Relaxed structures from a DFT study of Nb on Li's site in LiTaO3 (R3c)

They can include metastable forms and reference structures, such as a clean host or a free molecule. Learned potentials proposed many of the starting structures, and made any amorphous part.

A periodic cell (Li15NbO48Ta16, charge +2), relaxed in r2SCAN with forces of up to 0.33 eV/Å left:
80
Lattice="5.1374 -8.8982 0 -5.1374 -8.8982 0 -5.1374 -2.9661 -9.201" pbc="T T T"
Li -7.659 -16.266 -9.194
Li -2.613 -16.27 -9.186
Li -5.122 -11.902 -9.188
Nb 0.001 -11.852 -8.811
Ta -5.137 -14.814 -8.462
Ta -7.542 -10.293 -8.501
Ta -2.71 -10.261 -8.499
Ta -5.15 -6.094 -8.505
O -4.158 -19.39 -7.565
O -4.448 -4.478 -7.555
O -4.109 -16.127 -7.517
O -6.787 -15.041 -7.517
O -1.637 -15.017 -7.51
O -4.506 -13.263 -7.524
O -6.708 -11.683 -7.505
O -1.661 -11.672 -7.544
O -4.278 -10.525 -7.511
O -6.991 -8.804 -7.508
O -1.911 -8.841 -7.514
O -4.134 -7.315 -7.509
Li -5.127 -17.726 -6.872
Li -7.665 -13.355 -6.873
Li -2.618 -13.355 -6.874
Li -5.133 -8.879 -6.734
Ta -2.567 -16.289 -6.158
Ta -5.137 -11.854 -6.156
Ta -0.002 -11.853 -6.187
Ta -2.56 -7.403 -6.158
O -3.573 -17.621 -5.226
O -3.222 -14.76 -5.215
O -6.134 -13.178 -5.207
O -0.999 -13.196 -5.211
O -3.485 -12.054 -5.218
O -5.772 -10.316 -5.205
O -0.652 -10.307 -5.214
O -3.569 -8.716 -5.202
O -6.062 -7.605 -5.198
O -0.913 -7.599 -5.204
O -3.206 -5.863 -5.226
O -3.465 -3.144 -5.218
Li -2.553 -19.236 -4.62
Li -5.137 -14.806 -4.638
Li -2.589 -10.365 -4.589
Li -5.112 -5.941 -4.594
Ta -2.532 -13.355 -3.908
Ta -5.138 -8.881 -3.858
Ta -0.029 -8.9 -3.91
Ta -2.569 -4.39 -3.909
O -1.645 -17.993 -2.906
O -1.576 -14.657 -2.879
O -4.211 -13.531 -2.934
O 0.929 -13.538 -2.908
O -1.924 -11.804 -2.908
O -4.123 -10.199 -2.907
O 1.004 -10.202 -2.904
O -1.643 -9.081 -2.886
O 0.659 -7.362 -2.929
O -4.494 -7.342 -2.914
O -1.568 -5.755 -2.936
O -1.909 -2.908 -2.882
Li -5.11 -11.841 -2.352
Li -2.56 -16.312 -2.316
Li -0.001 -11.846 -2.261
Li -2.578 -7.379 -2.348
Ta 0.001 -5.919 -1.71
Ta 0.044 -14.77 -1.605
Ta -2.546 -10.424 -1.612
Ta 2.509 -10.356 -1.611
O -0.983 -7.259 -0.658
O -0.93 -16.196 -0.571
O -0.629 -13.283 -0.612
O -3.591 -11.699 -0.627
O 1.565 -11.674 -0.607
O -0.931 -10.576 -0.606
O -3.296 -8.87 -0.557
O 1.937 -8.81 -0.623
O -3.469 -6.131 -0.623
O 1.649 -6.093 -0.646
O -0.666 -4.403 -0.65
O -0.907 -1.585 -0.556

A periodic cell (Li15NbO48Ta16, charge -1, atomic moments summing to 0.8 μB), relaxed in r2SCAN with forces of up to 0.29 eV/Å left:
80
Lattice="5.1374 -8.8982 0 -5.1374 -8.8982 0 -5.1374 -2.9661 -9.201" pbc="T T T"
Li -5.214 -11.843 -9.151
Li -7.651 -7.37 -9.148
Nb 0.022 -11.681 -8.831
Ta -7.862 -10.389 -8.584
Ta -5.15 -14.854 -8.502
Ta -2.578 -10.393 -8.494
Ta -5.127 -5.943 -8.508
O -4.543 -13.297 -7.553
O -6.778 -11.679 -7.551
O -4.139 -16.123 -7.498
O -6.796 -15.062 -7.536
O -1.621 -15.012 -7.526
O -4.289 -10.584 -7.543
O -1.924 -8.874 -7.516
O -7.097 -8.817 -7.507
O -4.145 -7.265 -7.521
O -4.392 -4.414 -7.518
O -1.686 -11.777 -7.413
O -4.28 -19.267 -7.329
Li -5.183 -8.928 -6.958
Li -7.655 -13.336 -6.85
Li -2.645 -13.39 -6.798
Li -0.052 -8.773 -6.771
Ta -2.534 -16.374 -6.22
Ta -5.176 -11.84 -6.246
Ta -2.599 -7.421 -6.193
Ta -0.032 -11.84 -6.143
O -6.181 -13.188 -5.268
O -3.577 -17.616 -5.187
O -3.224 -14.79 -5.248
O -1.006 -13.228 -5.211
O -3.546 -12.098 -5.246
O -5.811 -10.325 -5.223
O -3.576 -8.753 -5.227
O -6.048 -7.609 -5.198
O -0.934 -7.624 -5.223
O -3.226 -5.9 -5.225
O -3.495 -3.159 -5.183
O -0.703 -10.332 -5.145
Li -2.618 -10.432 -4.609
Li 2.553 -10.379 -4.596
Li -0.018 -5.901 -4.583
Li -0.01 -14.806 -4.521
Ta -2.58 -13.428 -3.922
Ta -5.15 -8.922 -3.904
Ta -0.011 -8.887 -3.886
Ta -2.565 -4.435 -3.901
O -1.915 -11.844 -2.972
O -4.138 -10.263 -2.969
O -1.541 -5.769 -2.971
O -1.647 -17.997 -2.918
O -1.538 -14.67 -2.93
O -4.215 -13.568 -2.927
O 0.928 -13.584 -2.937
O 1.005 -10.229 -2.917
O -1.646 -9.1 -2.91
O -4.461 -7.408 -2.901
O 0.649 -7.374 -2.904
O -1.914 -2.922 -2.905
Li -2.558 -16.269 -2.269
Li -5.126 -11.902 -2.322
Li -0.009 -11.924 -2.317
Li -2.502 -7.416 -2.322
Ta -2.543 -10.465 -1.666
Ta 0.093 -14.891 -1.571
Ta 2.528 -10.375 -1.6
Ta -0.023 -5.951 -1.571
O -1.144 -16.121 -0.72
O -3.579 -11.738 -0.653
O -0.92 -10.633 -0.659
O -3.207 -8.917 -0.715
O -1.024 -7.259 -0.654
O -3.315 -5.976 -0.695
O -0.607 -13.352 -0.607
O 1.59 -11.707 -0.608
O 1.883 -8.86 -0.625
O 1.598 -6.107 -0.59
O -0.649 -4.368 -0.633
O -0.904 -1.611 -0.62
Li -2.55 -13.378 -0.011

A periodic cell (Li37NbO114Ta38, charge +4), relaxed in r2SCAN:
190
Lattice="7.706 10.3812 4.6005 12.8434 -1.483 -4.6005 -5.1374 11.8642 -4.6005" pbc="T T T"
Nb 7.706 10.382 -9.152
O 8.293 9.009 -7.676
O 6.224 10.56 -7.676
O 8.601 11.576 -7.676
Li 5.124 8.9 -6.895
Li 10.278 8.887 -6.896
Li 7.713 13.357 -6.895
Ta 10.307 5.931 -6.173
Ta 2.551 10.353 -6.173
Ta 10.259 14.859 -6.173
Ta 7.706 10.381 -6.093
O 4.5 7.471 -5.252
O 9.623 7.478 -5.267
O 6.713 9.039 -5.26
O 11.83 9.061 -5.251
O 4.233 10.173 -5.268
O 9.365 10.194 -5.261
O 7.039 11.912 -5.261
O 9.262 13.494 -5.267
O 6.788 14.613 -5.252
O 12.2 2.992 -5.236
O 9.277 4.613 -5.23
O 6.792 5.719 -5.245
O 11.933 5.723 -5.228
O 1.558 9.05 -5.228
O -0.94 10.184 -5.236
O 1.924 11.905 -5.23
O 12.201 11.921 -5.245
O 4.125 13.504 -5.245
O 11.916 14.626 -5.23
O 9.627 16.371 -5.229
O 11.859 17.968 -5.235
Li 10.289 2.999 -4.611
Li 2.564 7.413 -4.578
Li 7.712 7.398 -4.562
Li 12.847 7.412 -4.578
Li 0.021 11.834 -4.611
Li 5.119 11.866 -4.561
Li 10.285 11.878 -4.561
Li 7.706 16.317 -4.578
Li 12.807 16.309 -4.611
Ta 10.123 0.079 -3.937
Ta 7.732 4.447 -3.903
Ta 12.849 4.438 -3.88
Ta -0.013 8.898 -3.88
Ta 5.114 8.893 -3.884
Ta 10.29 8.881 -3.885
Ta 2.553 13.325 -3.902
Ta -2.424 13.438 -3.937
Ta 7.713 13.369 -3.884
Ta 12.832 13.371 -3.902
Ta 15.418 17.626 -3.936
Ta 10.28 17.807 -3.88
O 10.934 1.51 -2.957
O 13.869 3.108 -2.95
O 8.629 8.686 -2.952
O 5.776 10.43 -2.952
O -1.591 12.022 -2.957
O 8.713 12.029 -2.952
O 13.775 17.613 -2.956
O 10.922 19.356 -2.951
O 8.601 -0.172 -2.919
O 5.767 1.531 -2.942
O 3.568 3.135 -2.944
O 8.712 3.108 -2.95
O 6.057 4.244 -2.937
O 11.195 4.224 -2.947
O 3.215 5.994 -2.95
O 8.351 5.972 -2.938
O 13.482 5.966 -2.932
O 0.994 7.586 -2.931
O 6.144 7.583 -2.948
O 11.279 7.565 -2.942
O -1.675 8.68 -2.95
O 3.48 8.696 -2.942
O 13.751 8.686 -2.949
O 0.628 10.438 -2.947
O 10.91 10.428 -2.948
O 16.05 10.421 -2.945
O 3.565 12.027 -2.938
O 13.846 12.022 -2.938
O 0.903 13.147 -2.949
O 6.063 13.134 -2.948
O 11.201 13.145 -2.938
O 16.34 13.128 -2.942
O -1.882 14.883 -2.92
O 3.215 14.878 -2.938
O 8.358 14.884 -2.942
O 13.501 14.89 -2.95
O 16.398 16.434 -2.919
O 1.011 16.486 -2.942
O 6.151 16.464 -2.949
O 11.294 16.482 -2.947
O 3.499 17.588 -2.944
O 8.641 17.592 -2.931
Li 10.281 5.924 -2.315
Li 15.356 5.904 -2.292
Li 0.003 5.994 -2.291
Li 5.145 5.963 -2.285
Li 2.558 10.378 -2.315
Li 7.705 10.38 -2.299
Li 12.811 10.372 -2.285
Li 5.16 14.807 -2.285
Li 10.277 14.84 -2.315
Li 7.757 19.245 -2.292
Li 7.666 1.506 -2.244
Li 15.411 14.784 -2.244
Li 0.04 14.852 -2.243
Ta 0.083 3.095 -1.72
Ta 17.827 7.422 -1.719
Ta 5.207 20.626 -1.72
Ta 10.286 2.928 -1.614
Ta 5.161 3.011 -1.638
Ta 2.563 7.411 -1.588
Ta 7.709 7.414 -1.601
Ta 12.849 7.412 -1.588
Ta -0.039 11.873 -1.614
Ta 5.135 11.862 -1.601
Ta 10.274 11.867 -1.601
Ta 15.361 11.862 -1.639
Ta 2.596 16.27 -1.638
Ta 7.705 16.32 -1.588
Ta 12.871 16.342 -1.614
O 4.117 1.612 -0.676
O 17.095 11.658 -0.676
O 1.906 17.874 -0.676
O 1.78 0.018 -0.645
O 1.643 2.742 -0.637
O 6.771 2.748 -0.646
O 4.486 4.49 -0.627
O 9.62 4.473 -0.648
O 1.552 6.089 -0.647
O 6.688 6.102 -0.642
O 11.838 6.082 -0.647
O 4.207 7.212 -0.628
O 9.354 7.198 -0.637
O 14.5 7.198 -0.648
O 7.066 8.948 -0.648
O 12.2 8.936 -0.629
O 1.917 8.952 -0.648
O 17.352 8.951 -0.638
O 19.643 10.431 -0.645
O 4.125 10.546 -0.636
O 9.268 10.544 -0.647
O 14.419 10.539 -0.626
O 11.921 11.639 -0.642
O 1.633 11.678 -0.648
O 6.784 11.652 -0.648
O 4.509 13.402 -0.642
O 9.639 13.401 -0.637
O 14.784 13.389 -0.646
O 1.562 15.008 -0.646
O 6.711 14.996 -0.628
O 11.866 14.993 -0.647
O 4.213 16.116 -0.627
O 9.363 16.11 -0.648
O 7.065 17.857 -0.648
O 4.122 19.452 -0.637
O 1.694 20.695 -0.645
Li 5.146 8.906 -0.084
Li 10.262 8.9 -0.085
Li 7.71 13.335 -0.085
Li 7.673 4.445 -0.015
Li 2.562 4.502 0.017
Li 15.368 8.865 0.017
Li 12.863 13.32 -0.016
Li 2.582 13.377 -0.015
Li 5.187 17.774 0.017
Ta 10.256 5.848 0.641
Ta 2.505 10.439 0.641
Ta 10.356 14.856 0.64
Ta 5.133 5.931 0.705
Ta 7.706 10.381 0.677
Ta 12.845 10.379 0.705
Ta 5.138 14.833 0.705
O 3.486 5.722 1.668
O 10.945 7.424 1.654
O 5.783 7.474 1.684
O 3.525 9.055 1.655
O 8.708 9.059 1.658
O 13.851 9.057 1.668
O 6.059 10.175 1.658
O 11.185 10.17 1.685
O 8.35 11.911 1.657
O 6.149 13.5 1.685
O 8.647 14.666 1.655
O 5.78 16.365 1.668
Li 7.707 7.391 2.2
Li 5.115 11.874 2.202
Li 10.294 11.878 2.199

A periodic cell (Li37NbO114Ta38, charge +2), relaxed in r2SCAN with forces of up to 0.14 eV/Å left:
190
Lattice="7.706 10.3812 4.6005 12.8434 -1.483 -4.6005 -5.1374 11.8642 -4.6005" pbc="T T T"
Nb 7.856 10.554 -8.983
O 8.331 9.054 -7.66
O 6.159 10.567 -7.582
O 8.59 11.717 -7.408
Li 5.118 8.896 -6.895
Li 10.267 8.886 -6.862
Li 7.682 13.403 -6.82
Ta 10.285 5.935 -6.169
Ta 2.548 10.334 -6.17
Ta 10.276 14.788 -6.208
Ta 7.656 10.422 -6.051
O -0.903 10.159 -5.252
O 12.186 3.008 -5.241
O 9.266 4.616 -5.238
O 6.789 5.721 -5.243
O 11.922 5.73 -5.228
O 4.488 7.457 -5.236
O 9.614 7.48 -5.25
O 1.562 9.029 -5.218
O 6.691 9.025 -5.232
O 11.818 9.058 -5.233
O 4.217 10.166 -5.245
O 9.324 10.186 -5.212
O 1.918 11.892 -5.222
O 6.975 11.909 -5.151
O 12.193 11.912 -5.234
O 4.121 13.499 -5.231
O 9.24 13.507 -5.221
O 6.775 14.613 -5.231
O 11.923 14.607 -5.235
O 9.656 16.361 -5.233
O 11.883 17.973 -5.213
Li 10.271 2.987 -4.586
Li 2.563 7.402 -4.565
Li 7.703 7.398 -4.559
Li 12.842 7.42 -4.575
Li -0.006 11.851 -4.586
Li 10.27 11.874 -4.571
Li 7.727 16.303 -4.589
Li 12.811 16.29 -4.593
Li 5.079 11.864 -4.526
Ta 15.388 17.699 -3.963
Ta 10.143 0.049 -3.901
Ta 7.703 4.446 -3.884
Ta 12.845 4.447 -3.872
Ta -0.014 8.892 -3.87
Ta 5.109 8.887 -3.87
Ta 10.277 8.88 -3.871
Ta -2.568 13.306 -3.942
Ta 2.543 13.32 -3.899
Ta 12.833 13.359 -3.899
Ta 10.269 17.776 -3.899
Ta 7.701 13.37 -3.85
O 8.587 -0.178 -2.911
O 5.774 1.532 -2.934
O 10.92 1.518 -2.942
O 3.562 3.125 -2.931
O 8.705 3.113 -2.942
O 13.829 3.125 -2.922
O 6.053 4.245 -2.94
O 11.187 4.23 -2.938
O 3.213 5.979 -2.935
O 8.347 5.977 -2.936
O 13.491 5.976 -2.938
O 0.993 7.573 -2.921
O 6.13 7.573 -2.928
O 11.273 7.56 -2.93
O -1.668 8.692 -2.936
O 3.468 8.684 -2.928
O 8.621 8.688 -2.932
O 13.757 8.677 -2.938
O 0.631 10.428 -2.934
O 5.764 10.424 -2.931
O 10.911 10.426 -2.936
O 16.049 10.43 -2.944
O -1.614 11.984 -2.943
O 3.564 12.027 -2.928
O 8.704 12.03 -2.925
O 13.846 12.021 -2.932
O 0.898 13.134 -2.939
O 11.197 13.143 -2.933
O 16.33 13.142 -2.927
O 6.051 13.155 -2.9
O -1.955 14.896 -2.939
O 3.204 14.871 -2.929
O 8.356 14.888 -2.915
O 13.496 14.887 -2.947
O 1.001 16.477 -2.931
O 6.144 16.457 -2.933
O 11.296 16.473 -2.936
O 16.399 16.499 -2.93
O 3.498 17.58 -2.938
O 8.633 17.58 -2.928
O 13.778 17.618 -2.946
O 10.911 19.337 -2.943
Li 5.139 5.931 -2.267
Li 10.269 5.921 -2.293
Li 15.408 5.919 -2.271
Li -0.016 5.977 -2.278
Li 2.555 10.38 -2.274
Li 7.698 10.379 -2.271
Li 12.834 10.366 -2.285
Li -0.033 14.826 -2.302
Li 5.135 14.822 -2.265
Li 10.277 14.834 -2.294
Li 15.411 14.823 -2.258
Li 7.745 19.252 -2.288
Li 7.67 1.503 -2.244
Ta 0.052 3.081 -1.699
Ta 5.209 20.638 -1.69
Ta 10.269 2.937 -1.599
Ta 5.135 2.969 -1.585
Ta 2.558 7.402 -1.574
Ta 7.704 7.409 -1.588
Ta 12.848 7.404 -1.585
Ta 17.965 7.413 -1.626
Ta -0.027 11.863 -1.596
Ta 5.135 11.86 -1.582
Ta 10.282 11.863 -1.591
Ta 15.378 11.865 -1.62
Ta 2.577 16.267 -1.632
Ta 7.703 16.319 -1.574
Ta 12.861 16.331 -1.605
O 1.952 0.014 -0.781
O 17.084 11.656 -0.654
O 1.905 17.869 -0.66
O 1.732 20.673 -0.657
O 4.155 1.655 -0.618
O 1.621 2.733 -0.649
O 6.789 2.755 -0.638
O 4.491 4.505 -0.633
O 9.614 4.479 -0.642
O 1.555 6.071 -0.635
O 6.697 6.095 -0.627
O 11.841 6.066 -0.649
O 4.21 7.213 -0.623
O 9.355 7.192 -0.638
O 14.501 7.191 -0.643
O 1.923 8.936 -0.622
O 7.062 8.945 -0.637
O 12.212 8.939 -0.643
O 17.357 8.961 -0.634
O 4.122 10.539 -0.628
O 9.275 10.545 -0.636
O 14.43 10.528 -0.634
O 19.632 10.474 -0.592
O 1.623 11.646 -0.634
O 6.782 11.646 -0.637
O 11.933 11.65 -0.64
O 4.489 13.395 -0.62
O 9.639 13.398 -0.629
O 14.775 13.387 -0.635
O 1.568 14.996 -0.632
O 6.703 14.992 -0.614
O 11.858 14.986 -0.637
O 4.204 16.108 -0.623
O 9.359 16.105 -0.632
O 7.055 17.848 -0.63
O 4.149 19.42 -0.65
Li 2.572 4.431 0.047
Li 7.684 4.444 0.004
Li 5.14 8.902 0.005
Li 10.28 8.892 -0.032
Li 15.395 8.859 0.016
Li 2.561 13.338 0.01
Li 7.704 13.331 -0.037
Li 12.861 13.329 0.025
Li 5.153 17.78 0.032
Ta 5.123 5.931 0.71
Ta 10.268 5.869 0.667
Ta 2.551 10.388 0.697
Ta 7.716 10.368 0.701
Ta 12.861 10.376 0.705
Ta 5.126 14.832 0.71
Ta 10.338 14.838 0.668
O 10.965 7.427 1.62
O 8.726 9.032 1.633
O 11.211 10.143 1.637
O 3.488 5.73 1.676
O 5.787 7.468 1.677
O 13.855 9.049 1.671
O 3.579 9.073 1.69
O 6.066 10.182 1.661
O 8.343 11.914 1.66
O 6.129 13.493 1.687
O 8.626 14.657 1.655
O 5.762 16.37 1.671
Li 7.718 7.411 2.239
Li 5.111 11.846 2.256
Li 10.286 11.82 2.268

A periodic cell (Li37NbO114Ta38, atomic moments summing to 1.6 μB), relaxed in r2SCAN:
190
Lattice="7.706 10.3812 4.6005 12.8434 -1.483 -4.6005 -5.1374 11.8642 -4.6005" pbc="T T T"
Nb 7.713 10.378 -8.815
O 8.471 8.875 -7.414
O 6.023 10.479 -7.424
O 8.628 11.794 -7.416
Li 5.093 8.856 -6.804
Li 10.335 8.88 -6.8
Li 7.687 13.409 -6.807
Ta 10.264 5.931 -6.176
Ta 2.571 10.387 -6.174
Ta 10.279 14.821 -6.176
Ta 7.707 10.382 -6.129
O 12.2 3.012 -5.218
O 9.272 4.603 -5.21
O 6.787 5.727 -5.215
O 11.922 5.72 -5.218
O 4.487 7.457 -5.214
O 9.643 7.456 -5.198
O 6.697 9.029 -5.172
O 1.561 9.06 -5.217
O 11.849 9.057 -5.212
O -0.923 10.174 -5.22
O 4.204 10.17 -5.199
O 9.382 10.188 -5.169
O 1.919 11.915 -5.212
O 7.036 11.932 -5.171
O 12.197 11.915 -5.215
O 4.133 13.505 -5.214
O 9.273 13.522 -5.196
O 6.781 14.633 -5.214
O 11.927 14.627 -5.212
O 9.636 16.366 -5.219
O 11.843 17.959 -5.217
Li 10.276 2.966 -4.56
Li 2.567 7.422 -4.558
Li 12.836 7.409 -4.559
Li -0.003 11.861 -4.561
Li 7.714 16.309 -4.558
Li 12.843 16.316 -4.56
Li 7.712 7.409 -4.546
Li 5.128 11.861 -4.544
Li 10.277 11.873 -4.544
Ta 10.25 0.002 -3.882
Ta 7.709 4.448 -3.873
Ta 12.844 4.456 -3.876
Ta 0.001 8.892 -3.876
Ta 5.152 8.895 -3.868
Ta 10.268 8.913 -3.867
Ta 2.564 13.344 -3.873
Ta 7.694 13.334 -3.868
Ta -2.561 13.362 -3.883
Ta 12.84 13.353 -3.873
Ta 10.266 17.795 -3.876
Ta 15.42 17.782 -3.882
O 8.593 -0.196 -2.919
O 5.778 1.533 -2.91
O 10.929 1.512 -2.912
O 3.572 3.129 -2.914
O 8.709 3.12 -2.917
O 13.848 3.135 -2.912
O 6.059 4.246 -2.916
O 11.195 4.234 -2.918
O 3.216 5.98 -2.916
O 8.351 5.978 -2.914
O 13.486 5.984 -2.919
O 1.005 7.575 -2.917
O 6.133 7.565 -2.893
O 11.282 7.578 -2.907
O -1.644 8.685 -2.913
O 3.487 8.686 -2.91
O 8.629 8.688 -2.9
O 13.761 8.696 -2.915
O 0.634 10.434 -2.919
O 5.775 10.429 -2.901
O 10.932 10.431 -2.894
O 16.051 10.43 -2.917
O -1.59 12.023 -2.911
O 3.567 12.025 -2.911
O 8.71 12.031 -2.898
O 13.841 12.025 -2.915
O 0.913 13.143 -2.918
O 11.196 13.144 -2.913
O 16.332 13.139 -2.91
O 6.05 13.153 -2.894
O -1.904 14.903 -2.919
O 3.213 14.876 -2.916
O 8.344 14.883 -2.91
O 13.492 14.885 -2.919
O 16.424 16.444 -2.916
O 1.004 16.476 -2.908
O 6.136 16.47 -2.913
O 11.284 16.48 -2.917
O 3.491 17.588 -2.915
O 8.623 17.588 -2.918
O 13.774 17.613 -2.912
O 10.909 19.329 -2.915
Li 7.698 1.485 -2.255
Li -0.001 5.949 -2.258
Li 5.136 5.929 -2.251
Li 10.277 5.931 -2.268
Li 15.394 5.923 -2.257
Li 2.565 10.377 -2.268
Li 7.705 10.381 -2.257
Li 12.844 10.382 -2.25
Li 0.002 14.833 -2.258
Li 10.271 14.833 -2.268
Li 15.412 14.826 -2.258
Li 7.72 19.268 -2.258
Li 5.133 14.83 -2.25
Ta 0.028 3.009 -1.613
Ta 5.143 2.971 -1.572
Ta 10.275 2.955 -1.577
Ta 2.573 7.421 -1.575
Ta 7.703 7.411 -1.567
Ta 12.834 7.415 -1.574
Ta 17.926 7.418 -1.615
Ta -0.01 11.868 -1.578
Ta 5.135 11.867 -1.567
Ta 10.279 11.863 -1.567
Ta 15.402 11.867 -1.573
Ta 2.57 16.306 -1.571
Ta 7.709 16.304 -1.574
Ta 12.851 16.319 -1.577
Ta 5.16 20.711 -1.616
O 1.93 0.039 -0.651
O 1.641 20.559 -0.652
O 4.148 1.654 -0.601
O 1.661 2.765 -0.629
O 6.79 2.764 -0.616
O 4.493 4.504 -0.618
O 9.625 4.492 -0.619
O 1.567 6.091 -0.618
O 6.706 6.087 -0.605
O 11.842 6.083 -0.617
O 4.216 7.21 -0.612
O 9.355 7.202 -0.612
O 14.491 7.21 -0.619
O 1.917 8.95 -0.619
O 7.065 8.946 -0.612
O 12.199 8.947 -0.612
O 17.326 8.957 -0.63
O 4.128 10.543 -0.61
O 9.271 10.545 -0.61
O 14.405 10.538 -0.617
O 19.556 10.545 -0.642
O 1.644 11.664 -0.619
O 6.783 11.656 -0.611
O 11.925 11.664 -0.606
O 17.045 11.664 -0.604
O 4.487 13.395 -0.606
O 9.635 13.401 -0.612
O 14.761 13.399 -0.617
O 1.567 14.984 -0.615
O 6.704 14.99 -0.609
O 11.847 14.991 -0.617
O 4.221 16.104 -0.617
O 9.359 16.112 -0.617
O 1.927 17.829 -0.603
O 7.06 17.844 -0.619
O 4.133 19.424 -0.628
Li 7.703 4.446 0.047
Li 2.573 4.457 0.05
Li 5.138 8.9 0.023
Li 10.273 8.897 0.022
Li 15.401 8.896 0.049
Li 2.567 13.35 0.046
Li 7.707 13.345 0.024
Li 12.847 13.347 0.046
Li 5.141 17.787 0.05
Ta 5.133 5.928 0.729
Ta 10.268 5.907 0.712
Ta 2.548 10.396 0.711
Ta 7.704 10.381 0.729
Ta 12.846 10.381 0.729
Ta 5.134 14.834 0.729
Ta 10.295 14.837 0.713
O 3.489 5.737 1.688
O 5.776 7.47 1.678
O 10.934 7.454 1.67
O 8.705 9.049 1.681
O 3.555 9.051 1.674
O 13.835 9.055 1.69
O 6.051 10.182 1.679
O 11.192 10.169 1.679
O 8.358 11.914 1.681
O 6.145 13.507 1.683
O 8.626 14.639 1.674
O 5.789 16.355 1.688
Li 7.696 7.409 2.333
Li 5.128 11.872 2.324
Li 10.282 11.859 2.33
